Experimentally, unstrained As (R-3m) has a highest zone-centre phonon of 255.7 cm⁻¹ (single crystal, Raman scattering at room temperature). r2SCAN+rVV10 gives gray As [R-3m, #166] (uniaxially strained by +2.4% along [1-100]) (remark: without LO-TO splitting) a top zone-centre optical mode of 256 1/cm.
DFT (LDA) gives trigonal Mg<sub>2</sub>ZnO<sub>3</sub> [P-3m1, #164] (under biaxial strain of +1.2% in the (0001) plane) (remark: without LO-TO splitting) a top zone-centre optical mode of 620 1/cm.
PET-OMat-S (machine-learned potential) gives rhombohedral Ge<sub>3</sub>Pb<sub>3</sub>C<sub>2</sub> [R3m, #160] (remark: without LO-TO splitting) a top zone-centre optical mode of 691 1/cm.
DFT-PBEsol predicts that a sheet of FeSe (-0.8% biaxial strain in its plane) (remark: doubtful; without LO-TO splitting) has a top zone-centre optical mode of 352 1/cm.
In the lab, AlP (F-43m) shows a zone-centre TO phonon of 54.3 meV. GFN1-xTB (tight binding) predicts that zinc-blende AlP [F-43m] (remark: without LO-TO splitting) has a top zone-centre optical mode of 369 1/cm.
PET-OMat-S (machine-learned potential) predicts that orthorhombic In<sub>5</sub>AlSb<sub>6</sub> [Immm, #71] (remark: without LO-TO splitting) has a top zone-centre optical mode of 206 1/cm.
DFT-PBE predicts that In2PAs [P3m1] (remark: without LO-TO splitting) has a top zone-centre optical mode of 288 1/cm.
MACE-MPA-0 (machine-learned potential) predicts that tetragonal SrReSbBi [I4/mmm, #139] (remark: doubtful: it relaxed to a cell whose proportions differ from the given one's by over 8%; without LO-TO splitting) has a top zone-centre optical mode of 143 1/cm.